First-principles data

hexagonal HfTiAg4Al2 (No. 187) by PBEsol → bulk modulus B 127 GPa
SnSi5 (Imm2) by PET-OMAD-S (machine-learned potential) → bulk modulus B 76 GPa
tetragonal SrPtTe (No. 109) by HSE06 → bulk modulus B 70 GPa
tetragonal TiRh2Cu (No. 123) by HSE06 → bulk modulus B 219 GPa
rhombohedral NbAgCoNi3 (No. 160) by PBEsol → bulk modulus B 227 GPa
SrCu2Al9 (P6/mmm) by PBEsol → bulk modulus B 74 GPa
In7SnPb (P312) by PET-OMAD-S (machine-learned potential) → bulk modulus B 43 GPa
tetragonal CsNbO3 (caesium niobate) (No. 99) by PBEsol → bulk modulus B 69 GPa
δ′-niobium mononitride (No. 194), at a pressure of 10 GPa by PBEsol → bulk modulus B 385 GPa [expt.: NbN (hexagonal epsilon-NbN, P63/mmc) at ambient pressure: bulk modulus = 373.3 GPa (ceramic, 300 K, ultrasonic interferometry)]
rhombohedral LaAgZn2 (No. 166) by PET-OMat-S (machine-learned potential) (remark: doubtful: it relaxed to a cell whose proportions differ from the given one's by over 8%) → bulk modulus B 53 GPa
tetragonal MgPt6Si (No. 123) by MACE-MPA-0 (machine-learned potential) → bulk modulus B 209 GPa
cubic SrInF6 (No. 225) by HSE06 → bulk modulus B 25 GPa